Computed values

| crystal | space group | system | theory | result | measured |
|---|---|---|---|---|---|
| TiFePt2 | I4/mmm | (102) surface | r²SCAN | E_vac − E_F 4.10 eV | - |
| CsHf2Br9 | P2/c | - | r²SCAN+rVV10 | heat of formation -1.70 eV atom⁻¹ | - |
| layered perovskite Ca3Ti2O7 | - | - | HSE | computed minimum direct energy gap 4.13 eV | band gap 3.94 eV (single crystal, 300 K, optical absorption) |
| Ni2GaS3 | Pnma | neutral S vacancy (V(S)), S-rich conditions | r²SCAN | formation enthalpy 2.69 eV | - |